Crystal & Symmetry & Case & measured & Functional & Remark & Result \\
\hline
MgNi2Ga (110) surface & P4/mmm, tetragonal & 8.3 Å thick layer & - & r2SCAN+rVV10 & doubtful & N(E) within ~0.2 eV of EF 0.459 states/eV per atom \\
Na2CdBr4 & Cmmm, orthorhombic & Pb replacing Na, sublattice concentration 1/8 & - & BEEF-vdW & - & calculated widest DOS gap near the Fermi level EF 3.020 eV; calculated electronic gap between occupied and empty levels 0.000 eV \\
HfZrPtSe6 & Cm, monoclinic & two-dimensional (2D) nanosheet, 1L nanosheet & - & rVV10 & - & electron affinity 4.80 eV \\
TaPd12Sn3 & P4/mmm, tetragonal & Al replacing Sn (site 2 of 2), sublattice concentration 1/6 & - & DFT-r2SCAN & - & energy of substitution -0.68 eV \\
NbO & Pm-3m, cubic & Zn replacing Nb, sublattice concentration 1/12 & - & DFT-r2SCAN & - & N(E) within ~0.4 eV of EF 0.334 states/eV per atom \\
TiPd5Cu2 (100) surface & I4/mmm, tetragonal & 5.9 Å thick layer & - & DFT-HSE06 & - & calculated band gap Eg 0.00 eV \\
MgSc6HfO12 & C2, monoclinic & neutral Hf-on-Sc antisite (site 2 of 4), calculated in a cell of 40 atoms & - & DD-RSH-CAM & - & calculated widest DOS gap near the Fermi level EF 4.511 eV; calculated electronic gap between occupied and empty levels 2.063 eV; total spin magnetic moment of the cell 1 μB; largest on-site spin moment 0.208 μB \\
CaGaAl2 & - & (001)-oriented film, around 11 Å in thickness, indices relative to the ordered structure's axes, outermost Al exchanged for Sn & - & v2-sregTM & - & work function 4.19 eV \\
Pt6NiZn2 & Fmmm, orthorhombic & - & - & DFT-PBEsol & - & Debye temperature from elastic constants 298.6 K \\
KSnBr3 (100) surface & Cmcm, orthorhombic & 6.4 Å thick layer & - & DFT-r2SCAN & - & electron affinity 2.84 eV \\
RuRh2Pd (11-20) surface & R-3m, rhombohedral & 8.0 Å thick layer & - & DFT-PBEsol & - & calculated band gap Eg 0.00 eV \\
vacancy-ordered double perovskite Rb2SnCl6 & - & - & optical gap 4.42 eV (powder, diffuse reflectance) & DFT-PBEsol & - & calculated band gap Eg 2.44 eV \\
Mo2SSe2Te & - & two-dimensional (2D) nanosheet & - & DFT (LDA) & doubtful & ionization energy 5.21 eV \\
Y4AgIn & P4/mmm, tetragonal & - & - & PET-OMat-S (machine-learned potential) & - & V/N 28.2 Å³ per atom \\
L12 Fe3Pt & Pm-3m & Ni substituting for Fe, 1 in 24 & - & DFT-r2SCAN & doubtful: the cells may differ in a second way, such as a distortion that only some of them made, so their differences needn't come from the stated change & N(E) within ~0.4 eV of EF 0.730 states/eV per atom; spin polarization around the Fermi energy -70.20 %; largest on-site spin moment 3.170 μB \\
Ca2Pd3Au & R-3m & neutral Au-on-Pd antisite, 24-atom cell, from the pure elements & - & vdW-DF2 & doubtful: it includes the strain energy of another functional's geometry & energy of formation 0.29 eV \\
CaLaRh4In2 (11-20) surface & P-6m2, hexagonal & 9.1 Å thick layer & - & DFT-HSE06 & - & work function 3.34 eV \\
In2Al2PAs3 & Pmm2, orthorhombic & - & - & DFT-HSE06 & - & calculated widest DOS gap near the Fermi level EF 1.680 eV; calculated electronic gap between occupied and empty levels 1.680 eV \\
Pb4Se3Te (110) surface & P4/mmm, tetragonal & 6.2 Å thick layer & - & DFT-r2SCAN & - & E_surf 0.15 J m-2 \\
MgCd3S3Te & Cm, monoclinic & neutral Cd monovacancy (site 5 of 6), 32-atom cell, μi = μi(pure element) & - & DFT (LDA) & doubtful: it includes the strain energy of another functional's geometry & energy of formation 3.36 eV \\
Sr4GeS5 & I4 & neutral S vacancy (6-fold site), 40-atom cell & - & DFT-HSE06 & - & calculated widest DOS gap near the Fermi level EF 1.701 eV; calculated electronic gap between occupied and empty levels 1.435 eV \\
Fe2Co3Ge (10-10) surface & P-3m1, trigonal & 10.3 Å thick layer & - & DFT-HSE06 & - & calculated band gap Eg 0.00 eV \\
CoSn & P63/mmc & (10-10) surface, 13.3 Å film & - & DFT (LDA) & doubtful: it includes the strain energy of another functional's geometry & E_surf 1.52 J m-2 \\
CeCuAl & P-62m & - & - & DFT-r2SCAN & - & largest on-site spin moment 0.697 μB \\